First-principles data

Within B3LYP, Cu2GaAlO4 (space group P-3m1) is found to have a calculated E<sub>g</sub> of 3.31 eV. When CuAl0.5Ga0.5O2 (alloy, R-3m) is measured, the band gap is 2.84 eV (optical absorption). rutile SnO2 (space group P42/mnm) was studied in HSE06@PBE, where its calculated smallest direct gap equals 2.379 eV. Measurements on SnO2 (P42/mnm) find a band gap of 3.8 eV (rutile, powder, UV-vis-NIR diffuse reflectance). hexagonal-diamond Ge (-2.25% [11-20] uniaxial strain, lateral dimensions fixed) was studied in PET-OMAD-S (machine-learned potential) (remark: without LO-TO splitting), where its highest phonon wavenumber at q = 0 (without LO–TO splitting) equals 291 cm-1. Experimentally, unstrained Ge (4-layer polytype, P63/mmc) has a highest zone-centre phonon of 299 cm⁻¹ (powder, Raman). Within vdW-DF-cx, trigonal Sb<sub>2</sub>Ge<sub>2</sub>Te<sub>5</sub> (remark: doubtful: it includes the strain energy of another functional's geometry) is found to have an enthalpy of formation of -0.13 eV atom⁻¹. Experimentally, it has a formation enthalpy of -96.16 kJ/mol (layered tetradymite-like, 298 K, silver-saturated, extrapolated from 455-505 K, EMF of galvanic cells).